Simulation summary

crystal & symmetry & method & remark & result & experiment \\
\hline
α-Ti$_3$AlC$_2$ & - & MACE-MPA-0 (machine-learned potential) & - & Hill shear modulus 103.9 GPa; Young's modulus E in the Hill approximation 250.0 GPa; elastic tensor component C$_{11}$ 343.7 GPa; elastic tensor component C$_{12}$ 101.1 GPa; elastic tensor component C$_{13}$ 57.52 GPa; elastic tensor component C$_{33}$ 201.4 GPa & shear modulus 124 GPa, Young's modulus 300 GPa (312 MAX phase) \\
CsRbTiCl$_6$ & F$\bar{4}$3m & SevenNet-l3i5 (machine-learned potential) & - & Hill shear modulus 4.10 GPa; Young's modulus E in the Hill approximation 10.76 GPa; elastic tensor component C$_{11}$ 13.39 GPa; elastic tensor component C$_{12}$ 7.64 GPa; elastic tensor component C$_{44}$ 5.20 GPa; polycrystalline Poisson's ratio ν (Hill average) 0.312 & - \\
ordered InP$_{0.25}$As$_{0.5}$Sb$_{0.25}$ & R3m & PET-MAD-S 1.6 (machine-learned potential) & - & Hill shear modulus 24.58 GPa; Young's modulus E in the Hill approximation 64.03 GPa; elastic tensor component C$_{11}$ 90.59 GPa; elastic tensor component C$_{12}$ 37.84 GPa; elastic tensor component C$_{13}$ 31.86 GPa; elastic tensor component C$_{33}$ 102.3 GPa & - \\
wurtzite InSb & - & WC & doubtful & Hill shear modulus 18.06 GPa; Young's modulus E in the Hill approximation 47.56 GPa; elastic tensor component C$_{11}$ 68.48 GPa; elastic tensor component C$_{12}$ 35.90 GPa; elastic tensor component C$_{13}$ 24.03 GPa; elastic tensor component C$_{33}$ 83.46 GPa & InSb (F-43m): shear modulus 22.1 GPa (isotropic average of measured elastic constants); InSb (zincblende, F-43m): Young's modulus 61.9 GPa (isotropic polycrystal average) \\
Al4PAs3 & Pmm2 & DFT (PBEsol) & - & Hill shear modulus 40.90 GPa; Young's modulus E in the Hill approximation 104.0 GPa; polycrystalline Poisson's ratio ν (Hill average) 0.271; empirically predicted hardness H$_V$ 6.176 GPa; polycrystalline P-wave velocity 6.200 km s⁻¹ & - \\
ordered Ba$_{0.5}$Sr$_{0.5}$TiO$_3$ & Fm$\bar{3}$m & DFT (PBEsol) & - & Hill shear modulus 117.0 GPa; Young's modulus E in the Hill approximation 289.1 GPa; elastic tensor component C$_{11}$ 332.6 GPa; elastic tensor component C$_{12}$ 107.2 GPa; elastic tensor component C$_{44}$ 119.9 GPa & - \\
antifluorite Mg$_2$Sn & - & PET-OMat-S (machine-learned potential) & - & Hill shear modulus 18.48 GPa; Young's modulus E in the Hill approximation 47.65 GPa; elastic tensor component C$_{11}$ 59.71 GPa; elastic tensor component C$_{12}$ 26.62 GPa; elastic tensor component C$_{44}$ 19.89 GPa; polycrystalline Poisson's ratio ν (Hill average) 0.289 & shear modulus 34.2 GPa (single crystal, isotropic average of measured single-crystal elastic constants), C11 82.4 GPa (sound velocities), C12 20.8 GPa, C44 36.6 GPa (sound velocities) \\
NaCuF$_2$ & P4/mmm & PET-MAD-S 1.6 (machine-learned potential) & - & Hill shear modulus 16.81 GPa; Young's modulus E in the Hill approximation 46.86 GPa; elastic tensor component C$_{11}$ 84.61 GPa; elastic tensor component C$_{12}$ 74.15 GPa; elastic tensor component C$_{13}$ 55.51 GPa; elastic tensor component C$_{33}$ 127.5 GPa & - \\
alpha-Co & P6$_3$/mmc & MEAM (force field) & - & Hill shear modulus 84.38 GPa; Young's modulus E in the Hill approximation 221.3 GPa; elastic tensor component C$_{11}$ 323.0 GPa; elastic tensor component C$_{12}$ 140.4 GPa; elastic tensor component C$_{13}$ 122.8 GPa; elastic tensor component C$_{33}$ 339.3 GPa & shear modulus 75 GPa, Young's modulus 211 GPa (hcp), C11 307 GPa (hcp, 298 K), C12 165 GPa (single crystal, 298 K), C13 103 GPa (hexagonal, single crystal, 298 K, adiabatic), C33 358.1 GPa (single crystal, 300 K) \\
TaSiC$_2$ & P$\bar{4}$m2 & SevenNet-l3i5 (machine-learned potential) & - & Hill shear modulus 45.35 GPa; Young's modulus E in the Hill approximation 126.0 GPa; elastic tensor component C$_{11}$ 304.6 GPa; elastic tensor component C$_{12}$ 116.1 GPa; elastic tensor component C$_{13}$ 153.2 GPa; elastic tensor component C$_{33}$ 243.4 GPa & - \\
ordered In$_{0.25}$Ga$_{0.75}$S & P3m1 & PET-OMat-S+D3(BJ) (machine-learned potential) & - & Hill shear modulus 21.09 GPa; Young's modulus E in the Hill approximation 52.31 GPa; elastic tensor component C$_{11}$ 100.7 GPa; elastic tensor component C$_{12}$ 28.30 GPa; elastic tensor component C$_{13}$ 10.80 GPa; elastic tensor component C$_{33}$ 39.13 GPa & - \\
GeBrI & P3m1 & rev-vdW-DF2 & - & Hill shear modulus 10.29 GPa; Young's modulus E in the Hill approximation 25.99 GPa; elastic tensor component C$_{11}$ 44.28 GPa; elastic tensor component C$_{12}$ 12.12 GPa; elastic tensor component C$_{13}$ 9.63 GPa & - \\
ordered In$_{0.5}$GaAl$_{0.5}$O$_3$ & Cm & MACE-MPA-0 (machine-learned potential) & - & Hill shear modulus 64.21 GPa; Young's modulus E in the Hill approximation 167.3 GPa; polycrystalline Poisson's ratio ν (Hill average) 0.302; polycrystalline P-wave velocity 6.478 km s⁻¹; shear sound speed (polycrystalline) 3.447 km s⁻¹; Θ$_D$ (elastic) 506.7 K & - \\
rhombohedral KNbO$_3$ & - & DFT (r2SCAN) & - & Hill shear modulus 45.32 GPa; Young's modulus E in the Hill approximation 121.3 GPa; elastic tensor component C$_{11}$ 235.3 GPa; elastic tensor component C$_{12}$ 87.76 GPa; elastic tensor component C$_{13}$ 62.01 GPa & - \\
Sn$_6$SSe$_2$Te$_3$ & C2/m & PET-OMAD-S (machine-learned potential) & - & Hill shear modulus 24.83 GPa; Young's modulus E in the Hill approximation 63.48 GPa & - \\
Ru$_2$IrNi$_2$Al$_5$ & P4mm & MACE-MPA-0 (machine-learned potential) & - & Hill shear modulus 104.7 GPa; Young's modulus E in the Hill approximation 266.1 GPa; elastic tensor component C$_{11}$ 313.5 GPa; elastic tensor component C$_{12}$ 132.7 GPa; elastic tensor component C$_{13}$ 130.8 GPa; elastic tensor component C$_{33}$ 329.6 GPa & - \\